Simulation summary

Formula  Space group  Case  experimental value  Method  Remark  Result
zinc-blende CdTe  F-43m  neutral Cd vacancy, 32-atom cell  -  LDA  -  average outward displacement of the defect's nearest neighbors -0.321 angstrom; maximum host-atom displacement 0.321 angstrom
(101)-oriented NiRuSi₄ surface  P4/mmm  film thickness 6.4 Å  -  PBE  doubtful: it includes the strain energy of another functional's geometry  E_surf 1.10 J/m^2
(110)-oriented alpha-cristobalite GaO₄P surface  -  film thickness 9.9 Å  bulk GaO4P (P3121): band gap = 7.1 eV  HSE06@PBE  -  calculated Eg^dir 5.832 eV
(010)-oriented ordered W₀.₇₅Mo₀.₂₅ surface  Cmmm  film thickness 9.0 Å  -  r2SCAN  -  electronic density of states near the Fermi level (within about 0.2 eV) 0.701 states/eV per atom
(112̄0)-oriented CdSeSnTe surface  R3m  film thickness 4.3 Å  -  PBE  -  ⟨dNN⟩ 2.690 angstrom; height difference between the highest and lowest nuclei in the film 2.796 angstrom; separation of the closest pair of atoms 2.613 angstrom
LaTaN2O  Fmmm  C substituting for N (6-fold site), 6.25% C  -  WC  doubtful: the moment doesn't fit the electron count, so bands are partly filled on this k-mesh  net spin magnetisation per cell 0.778 Bohr magnetons; largest on-site spin moment 0.357 Bohr magnetons
CrTaO4  Cmmm  neutral Cr-on-Ta antisite, under -3% of biaxial strain in the (001) plane ({001} on the underlying tetragonal axes), 24-atom cell  -  PBE  -  average outward displacement of the defect's nearest neighbors -0.006 angstrom; maximum host-atom displacement 0.108 angstrom
alpha-Ta  -  -  -  optB88-vdW  -  electronic density of states near the Fermi level (within about 0.2 eV) 1.328 states/eV per atom; average Fermi velocity 6.073 10⁵ m/s
AlRu  R3̄m  V_Al×, in-plane strain: +1% biaxial, plane: (111), cell size: 32 atoms, μ_Ru at the Ru-rich limit  -  PET-OMAD-S (machine-learned potential)  -  defect formation enthalpy ΔHf 3.37 eV
(110)-oriented L21 Cu₂InSc surface  -  film thickness 4.5 Å  -  PBEsol  -  electronic density of states near the Fermi level (within about 0.2 eV) 0.653 states/eV per atom
ReSTe  P6₃mc  isolated sheet, 1L  -  PBE  doubtful: it includes the strain energy of another functional's geometry  heat of formation 0.02 eV atom⁻¹
AlGa₅N₄P₂  Cm  -  -  PBE  -  cell length a 12.73 angstrom; b-axis length 3.423 angstrom; unit-cell edge length c 8.171 angstrom; conventional unit-cell parameter β 106.0 degrees